Computed values

SrGeP2O8 (C2/m, No. 12), ε_biax = -1.2% in the (001) plane by hybrid DFT (HSE06) → calculated minimum direct energy gap 6.771 eV, median energy of optical excitations 14.65 eV
Hf2PtS6 (R-3, No. 148), pressure: 2 GPa by DFT (LDA) → calculated minimum direct energy gap 1.329 eV
GaBr2 (C2/m, No. 12), pressure: 3 GPa by DD-PBE0 → calculated minimum direct energy gap 3.798 eV, median energy of optical excitations 8.160 eV
Ga2Al2P3Sb (R3m, No. 160) by evGW0@r²SCAN → calculated minimum direct energy gap 1.257 eV
Sn2GeSiO8 (I-4, No. 82) by PBE0@PBE → calculated minimum direct energy gap 4.163 eV
HfS2 (Pnma, No. 62) by DFT (LDA) → calculated minimum direct energy gap 0.350 eV
ScCuTe2 (R-3m, No. 166) by HISS → calculated minimum direct energy gap 2.074 eV
SrCaY4O8 (Amm2, No. 38), ε_biax = -2.4% in the (001) plane by DD-r²SCANH → calculated minimum direct energy gap 5.623 eV
Pt2AsN3 (P21, No. 4) by hybrid DFT (HSE06) → calculated minimum direct energy gap 0.977 eV
Sr4Zr3O10 (I4/mmm) by DD-r²SCANH → calculated minimum direct energy gap 6.004 eV
ceria (CeO2) (Fm-3m, No. 225) by r²SCAN-L → calculated minimum direct energy gap 1.949 eV; vs measured: smallest direct gap = 3.27 eV (cubic fluorite, powder, UV-vis absorption)
RbScS2 (P63/mmc), on the lattice of CsScS2 by hybrid DFT (HSE06) → calculated minimum direct energy gap 3.330 eV, mh* (harmonic average over directions) 0.584 m0
K2ScH5 (P4/mmm, No. 123), at the lattice parameters of K2AlH5 by hybrid DFT (HSE06) → calculated minimum direct energy gap 3.360 eV, arithmetic mean of the Voigt and Reuss shear moduli 15.39 GPa, Hill Young's modulus EH 40.16 GPa, C11 54.37 GPa, C12 10.60 GPa, C13 21.66 GPa
Ge6SSeTe4 (P-3m1, No. 164) by LC-ωPBE → calculated minimum direct energy gap 3.845 eV
Mg2TaN3 (C2/c, No. 15) by MS2 → calculated minimum direct energy gap 2.606 eV
BaGa4O7 (Pmn21), +1% biaxial strain in the (001) plane, other dimensions held by hybrid DFT (HSE06) → calculated minimum direct energy gap 4.632 eV